DFT results

1. CaCo2Ga intermetallic [P63/mmc]: r2SCAN theoretical band gap 0.00 eV
2. potassium bismuth plutonium sulfide (K4BiPu3S8) [R-3m]: HSE06 theoretical band gap 2.57 eV
3. Fe5O(PO4)3 [P-1]: r²SCAN+U theoretical band gap 0.98 eV
4. RaMgS2 [Pmmn]: HSE06 theoretical band gap 3.42 eV
5. La3Cu2 intermetallic [I4/mmm]: r2SCAN theoretical band gap 0.00 eV
6. AgRhCl6 [C2/m]: r²SCAN+rVV10 theoretical band gap 0.00 eV
7. tetragonal silver tetraiodomercurate: HSE06 theoretical band gap 2.20 eV; vs experimental value: Ag2HgI4 (I-4): band gap = 2.45 eV (nanostructure, diffuse reflectance)
8. Tl2PbI2Cl2 [I4/mmm]: HSE06 theoretical band gap 2.98 eV
9. Tl2Zr(PO4)2 [P-3]: HSE06 theoretical band gap 5.25 eV
10. barium platinum germanide (BaPtGe) [P213]: HSE06 theoretical band gap 0.00 eV
11. lanthanum niobium rhodium arsenide (La2NbRh4As3) [P-4m2]: r2SCAN theoretical band gap 0.00 eV
12. Sc5Au3 [P63/mcm]: r2SCAN theoretical band gap 0.00 eV
13. sodium scandium vanadium oxide (Na3Sc3VO8) [R-3m]: r²SCAN+U theoretical band gap 1.34 eV
14. Ag2InSn [P4/mmm]: r2SCAN theoretical band gap 0.00 eV
15. HfPtZn [Cmcm]: r2SCAN theoretical band gap 0.00 eV
16. yttrium calcium oxyborate [Cm]: HSE06 theoretical band gap 6.25 eV